{"formula": "hexagonal perovskite Ta4Ba5O15", "case": "Cd on the Ta site (Cd_Ta) (3-fold site), substitution level 1/4", "xc": "GW (G0W0@HSE06)", "remark": "doubtful", "theoretical widest gap near the Fermi level [eV]": 2.248, "measured": "undoped Ta4Ba5O15 (P-3m1): band gap 4.5 eV (powder, diffuse reflectance)"}
{"formula": "SrTa4O11", "sg": "P6322", "case": "Te substituting for Ta (site 2 of 2), 1 in 8", "xc": "HSE06 hybrid DFT", "remark": "doubtful", "theoretical widest gap near the Fermi level [eV]": 1.904}
{"formula": "HfSnSSe3", "sg": "P3m1", "case": "neutral Se vacancy (site 1 of 6), 36-atom cell", "xc": "rev-vdW-DF2", "theoretical widest gap near the Fermi level [eV]": 0.287, "theoretical gap between filled and empty levels [eV]": 0.287}
{"formula": "B-type Sc2O3", "sg": "C2/m", "xc": "mTASK", "theoretical widest gap near the Fermi level [eV]": 5.110, "theoretical gap between filled and empty levels [eV]": 5.110, "measured": "Sc2O3 (Ia-3): band gap 5.9 eV (single crystal)"}
{"formula": "AlGaMgO4", "sg": "Cm", "xc": "HSE06 hybrid DFT", "theoretical widest gap near the Fermi level [eV]": 5.430, "theoretical gap between filled and empty levels [eV]": 5.430}
{"formula": "InGaAl4Sb6", "sg": "Pm", "case": "neutral In-on-Sb antisite (site 6 of 6), 48-atom cell", "xc": "TASK", "theoretical widest gap near the Fermi level [eV]": 1.203, "theoretical gap between filled and empty levels [eV]": 0.000}
{"formula": "ReWTaS6", "case": "As on the S site (As_S) (next to 1 Re and 2 W) in a sheet, substitution level 1/30", "xc": "DFT (PBEsol)", "theoretical widest gap near the Fermi level [eV]": 1.313, "theoretical gap between filled and empty levels [eV]": 0.000}
{"formula": "Al2Ga5Sb7", "sg": "P1", "xc": "HSE06 hybrid DFT", "theoretical widest gap near the Fermi level [eV]": 1.172, "theoretical gap between filled and empty levels [eV]": 1.172}
{"formula": "ordered Mg0.5Zn0.5Se", "sg": "I-42d", "case": "Sb on the Mg site (Sb_Mg), substitution level 1/8", "xc": "r2SCAN meta-GGA", "remark": "doubtful: the moment doesn't fit the electron count, so bands are partly filled on this k-mesh", "theoretical widest gap near the Fermi level [eV]": 0.768, "theoretical gap between filled and empty levels [eV]": 0.000}
{"formula": "Bi3NaO4Br2", "sg": "Amm2", "xc": "HSE06 hybrid DFT", "theoretical widest gap near the Fermi level [eV]": 3.222, "theoretical gap between filled and empty levels [eV]": 3.222}
{"formula": "H2MnP2O7", "sg": "C2/c", "case": "Si on the P site (Si_P), substitution level 1/8", "xc": "HSE06 hybrid DFT", "theoretical widest gap near the Fermi level [eV]": 2.084, "theoretical gap between filled and empty levels [eV]": 1.173, "net spin moment of the cell [μB]": 19, "largest spin moment on one atom [μB]": 4.366}
{"formula": "AlGa6P3As4", "sg": "Cm", "xc": "r2SCAN meta-GGA", "theoretical widest gap near the Fermi level [eV]": 1.373, "theoretical gap between filled and empty levels [eV]": 1.373}
{"formula": "BaPd2S4", "sg": "P21/m", "case": "Sb substituting for S (next to 1 S), 1 in 16", "xc": "HSE06 hybrid DFT", "theoretical widest gap near the Fermi level [eV]": 0.543, "theoretical gap between filled and empty levels [eV]": 0.543, "net spin moment of the cell [μB]": 1, "largest spin moment on one atom [μB]": 0.258}
{"formula": "Y2Sc2GaN5", "sg": "R3m", "case": "neutral Sc vacancy (site 2 of 2), 30-atom cell", "xc": "DFT (PBEsol)", "remark": "doubtful: the moment doesn't fit the electron count, so bands are partly filled on this k-mesh", "theoretical widest gap near the Fermi level [eV]": 0.864, "theoretical gap between filled and empty levels [eV]": 0.000}
{"formula": "monoclinic CaGe2O5", "xc": "DD-RSH-CAM", "theoretical widest gap near the Fermi level [eV]": 6.492, "theoretical gap between filled and empty levels [eV]": 6.492}
{"formula": "wurtzite BeO", "sg": "P63mc", "case": "Ag substituting for Be, 1 in 18", "xc": "r2SCAN meta-GGA", "theoretical widest gap near the Fermi level [eV]": 5.181, "theoretical gap between filled and empty levels [eV]": 0.000, "measured": "undoped BeO (wurtzite, P63mc): band gap 10.6 eV"}